Simulation summary

r²SCAN+rVV10 gives SeO2 [P63/m] a volume of 16.2 Å³ per atom. When SeO2 (P42/mbc) is measured, the volume is 14.58 Å³/atom (139 K, diffraction). r²SCAN predicts that LiSc2O3 [Cmmm] has a volume of 10.2 Å³ per atom. r²SCAN, of the electrons alone, at long wavelengths predicts that Al2O8PV [#38] has a refractive index of 1.832 and a birefringence of 0.064. r²SCAN+U gives lanthanum nickel manganite [#87] a largest atomic moment of 2.73 μB, a magnetisation of 0.50 T and a lead of parallel spins over the best other order of 29 meV per magnetic atom. Experimentally, La2NiMnO6 (P21/c) has a saturation moment per atom of 0.42 μB (polycrystal, magnetization at 5 K). Experimentally, La2NiMnO6 (double perovskite) has an ordered moment of 3 μB (ceramic, for Mn, neutron diffraction). r²SCAN+rVV10 gives AlGa2InSb4 [#31] a holes' least distance to the next band, among the states near their edge of 0.07 eV and a contrast between the electrons' and the holes' directions of 16.6. r²SCAN gives CdLu2S4 thiospinel a density of 5.80 g/cm³, an energy above competing phases of -23 meV/atom and a cohesive energy of 4.99 eV/atom. In the lab, it shows a density of 5.91 g/cm³ (spinel, calculated from lattice parameters). HSE06 predicts that Al10O17Si [#186] has a formation energy of -3.10 eV per atom. r²SCAN+U gives CuF6Mo [#2] a magnetic moment of 0.12 μB per atom. r²SCAN gives gallium(III) telluride [#9] a volume of 32.1 Å³ per atom. r²SCAN gives Cu2Sb2Th [#164] a formation energy of -0.46 eV per atom. r²SCAN+rVV10 gives Hf2TaRe [Fm-3m] a largest atomic moment of 0.92 μB, a magnetisation of 0.00 T, a size of the spin polarisation at Fermi level of 0.0 % and a lead of parallel spins over the best other order of -59 meV per magnetic atom. PBEsol gives MgRh2Sn [Fm-3m] a volume of 15.3 Å³ per atom.